First-principles data

## SnGe8Pb3 in Pmm2, at 0.5 GPa
PBEsol results
lattice constant a: 4.190 angstrom
lattice parameter b: 4.284 angstrom
c lattice constant: 18.55 angstrom
density: 6.589 g cm⁻³
mean NN distance: 2.570 angstrom
shortest Ge nearest-neighbour distance: 2.498 angstrom

## Zn2HgCd3Te6 in Cm, No. 8
HSE06 results
lattice constant a: 19.82 angstrom
lattice parameter b: 4.535 angstrom
c lattice constant: 9.079 angstrom
density: 5.996 g cm⁻³
mean NN distance: 2.737 angstrom
angle β between the conventional lattice vectors a and c: 103.2 degrees

## PtCrZr2 in Cmmm, No. 65
r²SCAN results
lattice constant a: 4.687 angstrom
lattice parameter b: 4.688 angstrom
c lattice constant: 6.483 angstrom
density: 10.01 g cm⁻³
mean NN distance: 2.835 angstrom
mean Pt–neighbor distance (14 nearest neighbors): 3.055 angstrom

## TiSiC2 in R3m, No. 160
r²SCAN results
lattice constant a: 3.183 angstrom
c lattice constant: 16.03 angstrom
density: 3.540 g cm⁻³
mean NN distance: 1.930 angstrom

## Ta5Ru in Cmmm, +1.5% uniaxial strain along [100]
r²SCAN results
lattice constant a: 4.719 angstrom
lattice parameter b: 13.66 angstrom
c lattice constant: 3.206 angstrom
density: 16.17 g cm⁻³
mean NN distance: 2.757 angstrom
shortest Ru nearest-neighbour distance: 2.725 angstrom

## BaB2ZrS3O3 in P1
r²SCAN results
lattice constant a: 5.553 angstrom
lattice parameter b: 5.626 angstrom
c lattice constant: 7.184 angstrom
density: 3.669 g cm⁻³
mean NN distance: 1.724 angstrom

## Al6P5As in C222
r²SCAN results
lattice constant a: 5.506 angstrom
lattice parameter b: 16.51 angstrom
c lattice constant: 5.506 angstrom
density: 2.599 g cm⁻³
mean NN distance: 2.377 angstrom
shortest Al nearest-neighbour distance: 2.371 angstrom

## AgCuIn2S4 in I-4
r²SCAN results
lattice constant a: 5.671 angstrom
c lattice constant: 11.36 angstrom
density: 4.812 g cm⁻³
mean NN distance: 2.387 angstrom

## PtHfS4 in P-3m1, No. 164
HSE06+D3 results
lattice constant a: 3.564 angstrom
c lattice constant: 11.27 angstrom
density: 6.718 g cm⁻³
mean NN distance: 2.450 angstrom
shortest Pt nearest-neighbour distance: 2.378 angstrom
largest Pt–ligand distance in the first coordination shell: 2.378 angstrom

## AcTlTe2 in R-3m
HSE06 results
lattice constant a: 4.805 angstrom
c lattice constant: 24.44 angstrom
density: 7.002 g cm⁻³
mean NN distance: 3.391 angstrom
mean Ac–neighbor distance (6 nearest neighbors): 3.337 angstrom

## Ti2Cr in Cmcm, at 8 GPa
r²SCAN results
lattice constant a: 3.024 angstrom
lattice parameter b: 12.57 angstrom
c lattice constant: 4.510 angstrom
density: 5.724 g cm⁻³
mean NN distance: 2.422 angstrom
shortest Ti nearest-neighbour distance: 2.413 angstrom

## Ga3InPAs3 in Pmm2, No. 25
HSE06 results
lattice constant a: 4.055 angstrom
lattice parameter b: 8.101 angstrom
c lattice constant: 5.742 angstrom
density: 5.103 g cm⁻³
mean NN distance: 2.437 angstrom
mean As–neighbor distance (4 nearest neighbors): 2.493 angstrom

## Al2Ga2Sr2TeS7 in Cm, No. 8, uniaxial strain ∥ [100]: +2.4%
r²SCAN results
lattice constant a: 11.12 angstrom
lattice parameter b: 10.59 angstrom
c lattice constant: 6.023 angstrom
density: 3.377 g cm⁻³
mean NN distance: 2.413 angstrom
shortest S nearest-neighbour distance: 2.263 angstrom

## Au3AgZn2 in P4/mmm
r²SCAN results
remark: doubtful: the k-mesh, or the interpolation on it, may be too coarse
lattice constant a: 3.109 angstrom
c lattice constant: 10.07 angstrom

## Cu2AgMg3 in P4/mmm, No. 123
r²SCAN results
lattice constant a: 3.162 angstrom
c lattice constant: 9.692 angstrom
density: 5.276 g cm⁻³
mean NN distance: 2.733 angstrom

## 2-manganese tetraphosphide
HSE06 results
lattice constant a: 5.070 angstrom
lattice parameter b: 5.782 angstrom
c lattice constant: 5.813 angstrom
density: 4.166 g cm⁻³
mean NN distance: 2.197 angstrom
shortest P nearest-neighbour distance: 2.171 angstrom
measured: a = 5.861, b = 5.104, c = 5.836 Å (diffraction, on the paper's own axes), density 4.065 g/cm³ (triclinic 2-layer (2L), 298 K, X-ray density)

## InVO2 in R-3m, No. 166
r²SCAN results
lattice constant a: 2.990 angstrom
c lattice constant: 20.09 angstrom
density: 6.335 g cm⁻³
mean NN distance: 2.088 angstrom

## lead(IV) sulfide (PbS2) in I4/mcm, No. 140
r²SCAN results
lattice constant a: 6.152 angstrom
c lattice constant: 7.554 angstrom
density: 6.303 g cm⁻³
mean NN distance: 2.418 angstrom
mean Pb–neighbor distance (8 nearest neighbors): 3.096 angstrom

## alpha-SnS in Pnma, -1.2% biaxial strain in the (010) plane
r²SCAN results
lattice constant a: 11.21 angstrom
lattice parameter b: 3.982 angstrom
c lattice constant: 4.494 angstrom
density: 4.992 g cm⁻³
mean NN distance: 2.634 angstrom
shortest S nearest-neighbour distance: 2.634 angstrom
measured: SnS (Pnma): a = 11.188, b = 3.977, c = 4.318 Å (295 K, powder XRD, on the paper's own axes); unstrained SnS (Pnma): density 5.08 g/cm³ (288 to 298 K)

## CaSrSb in I4/mmm, No. 139, at a pressure of 4 GPa
r²SCAN results
lattice constant a: 4.728 angstrom
c lattice constant: 16.89 angstrom
density: 4.388 g cm⁻³
mean NN distance: 3.255 angstrom
shortest Ca nearest-neighbour distance: 3.243 angstrom
largest Ca–ligand distance in the first coordination shell: 3.779 angstrom

## SnSi6C in P3m1, No. 156, at a pressure of 10 GPa
PBEsol results
lattice constant a: 3.572 angstrom
c lattice constant: 12.46 angstrom
density: 3.607 g cm⁻³
mean NN distance: 2.197 angstrom
shortest C nearest-neighbour distance: 2.109 angstrom
largest C–ligand distance in the first coordination shell: 2.153 angstrom

## Zr2N2Se in P6_3/mmc, No. 194
HSE06 results
lattice constant a: 3.638 angstrom
c lattice constant: 13.20 angstrom
density: 6.353 g cm⁻³
mean NN distance: 2.295 angstrom
shortest Zr nearest-neighbour distance: 2.143 angstrom
largest Zr–ligand distance in the first coordination shell: 2.163 angstrom
measured: a = 3.64, c = 13.164 Å

## ZrSiC2 in P3m1
r²SCAN results
lattice constant a: 3.378 angstrom
c lattice constant: 5.410 angstrom
density: 4.452 g cm⁻³
mean NN distance: 1.954 angstrom

## CoPtO2 delafossite, (10-10)-plane biaxial strain: +1.5%
r²SCAN results
lattice constant a: 2.810 angstrom
c lattice constant: 18.05 angstrom
density: 11.40 g cm⁻³
mean NN distance: 1.930 angstrom
shortest Co nearest-neighbour distance: 1.898 angstrom
largest Co–ligand distance in the first coordination shell: 1.911 angstrom
measured: unstrained CoPtO2 (delafossite, R-3m): a = 2.82, c = 17.8 Å